TbVO4 (I41/amd): calculated and measured properties

Lattice constant c: calculated: SCAN 6.277 Å; r2SCAN 6.291 Å; PBE0 6.276 Å; B3LYP 6.339 Å; BLYP 6.395 Å; MS2 6.27 Å; LDA 6.195 Å; rVV10 6.373 Å; PBEsol 6.252 Å; rev-vdW-DF2 6.304 Å; PBE 6.327 Å; r²SCAN+D3 6.281 Å; HSE06+D3 6.246 Å; HSE06 6.276 Å | expt.: 6.324 Å (zircon); 6.31 Å (diffraction)
Volume: calculated: HSE06 13.41 Å³/atom; SevenNet-0 (machine-learned potential) 13.94 Å³/atom; LDA 12.89 Å³/atom; HSEsol 13.07 Å³/atom; BLYP 14.16 Å³/atom; rVV10 13.84 Å³/atom; r²SCAN, at 300 K with vibrations 13.51 Å³/atom; PBEsol 13.28 Å³/atom; SCAN 13.26 Å³/atom; PBE 13.77 Å³/atom; RPBE 14.19 Å³/atom; PBE0 13.4 Å³/atom; r2SCAN 13.43 Å³/atom; vdW-DF3-opt2 13.45 Å³/atom | expt.: 13.58 Å³/atom (diffraction)